Calculated properties

We ran r²SCAN+U on PbFe12O19 (#194) and found that its site-resolved spin magnetic moment of Fe is 3.96 μ_B and its site-resolved spin magnetic moment of O is 0.38 μ_B. We ran rVV10 on KInS2 (C2/c) and found that its mean atomic volume is 28 Å³/atom. In experiments on it, the volume is 27.91 Å³/atom (diffraction). When D022 TaAl3 (#139) is calculated with r²SCAN, the mean atomic volume is 16 Å³/atom. As measured, it has a volume of 15.75 Å³/atom (293 K, diffraction). We ran vdW-DF2 on rock salt HfN (#225) and found that its bulk modulus is 240 GPa. Measurements on it find a bulk modulus of 306 GPa (rock salt).